DFT results

| compound | space group | case | experiment | theory | result |
|---|---|---|---|---|---|
| chalcopyrite As2SnZn | I-42d, tetragonal | (001) plane strained biaxially by -1.5% | unstrained As2SnZn (I-42d): band gap 0.7 eV (polycrystal, thermal gap from Arrhenius slope of high-temperature conductivity) | HSEsol | calculated band gap 0.61 eV |
| Fe2Co2Al intermetallic | R-3m, rhombohedral | - | - | PET-OMat-S (machine-learned potential) | elastic constant C44 75.64 GPa; Poisson's ratio (Hill average) 0.280; longitudinal speed of sound in a polycrystal 6.185 km/s; transverse speed of sound in a polycrystal 3.419 km/s; elastic Debye temperature 500.4 K |
| cadmium lead selenide CdPb4Se5 | I4/mmm, tetragonal | - | - | PET-OMat-S (machine-learned potential) | bulk modulus 42 GPa |
| Cd3Zn8 intermetallic | C2/m, monoclinic | - | - | mBEEF | density of states within about 0.4 eV of the Fermi level 0.273 states/eV per atom |